Relaxed structures from a DFT study of P on Mg's site in MgAl2O4 (Fd-3m)

They can include metastable forms and reference structures, such as a clean host or a free molecule. Learned potentials proposed many of the starting structures, and made any amorphous part.

A periodic cell (Al24Mg11O48P, charge +2, atomic moments summing to 0.7 μB), relaxed in r2SCAN with forces of up to 0.12 eV/Å left:
84
Lattice="-8.0847 -4.0424 4.0424 -4.0424 4.0424 8.0847 -4.0424 8.0847 -4.0424" pbc="T T T"
Al -4.027 5.982 -2.033
O -5.898 6.201 -1.946
O -4.116 6.201 -0.156
O -5.912 7.991 -0.139
Al -2.074 2.01 0.025
O -10.026 4.055 0.036
Al -8.027 4.059 0.02
Al -6.028 6.074 -0.021
O -3.94 1.909 0.132
O -6.144 4.17 0.099
O -7.94 5.964 0.096
P -11.246 4.927 0.886
Mg -7.083 1.015 1.038
Mg -7.081 9.084 1.015
O -10.322 5.852 1.815
O -3.945 0.111 1.933
O -10.219 1.872 1.913
O -2.127 1.904 1.917
O -7.949 4.161 1.906
O -6.137 5.968 1.891
Al -2.076 0.01 2.021
Al -4.051 2.026 2.04
Al -6.027 4.045 2.018
Al -7.996 6.028 1.975
O -5.955 2.149 2.135
O -4.134 3.939 2.125
O -12.096 4.057 2.101
O -8.279 7.887 2.079
O -8.184 -0.15 2.169
Mg -9.111 3.062 3.021
Mg -5.024 7.051 3.038
Mg -5.07 -1.003 3.054
O -8.288 6.115 3.843
O -9.963 -0.15 3.948
O -4.145 2.14 3.942
O -5.939 3.966 3.927
O -10.055 7.889 3.851
Al -6.06 2.069 4.041
Al -4.028 4.042 4.032
Al -8.114 8.031 4.019
O -8.058 -1.936 4.074
Al -8.072 0.076 4.059
Al -12.113 4.06 4.101
Al -10.159 6.028 4.126
O -6.195 8.127 4.147
O -7.982 9.942 4.149
O -6.179 0.151 4.158
O -7.979 1.957 4.153
O -10.228 4.161 4.183
O -12.039 5.964 4.191
Mg -11.095 1.015 5.048
Mg -7.085 5.06 5.047
Mg -11.118 9.085 5.049
O -7.985 8.129 5.936
Al -6.103 0.11 6.029
O -7.975 0.151 5.951
O -6.167 1.966 5.965
O -12.033 4.17 5.983
O -3.909 4.164 5.956
O -10.24 5.968 5.991
Al -8.093 2.069 6.071
Al -10.113 4.047 6.104
Al -12.151 6.075 6.104
Al -6.057 8.039 6.075
O -9.999 2.15 6.178
O -8.205 3.967 6.192
O -5.91 6.134 6.219
O -14.075 6.201 6.234
O -12.27 7.992 6.221
Mg -9.081 -1.003 7.06
Mg -5.025 3.073 7.105
Mg -9.096 7.052 7.104
O -8.187 2.144 7.985
O -10.006 3.938 7.998
O -12.286 6.2 8.017
Al -10.091 2.026 8.082
Al -8.102 4.046 8.103
Al -14.163 5.981 8.105
O -10.199 0.113 8.187
O -11.996 1.907 8.194
O -6.177 4.163 8.221
O -10.211 1.906 10.008
Al -10.109 0.013 10.056
Al -12.103 2.01 10.061
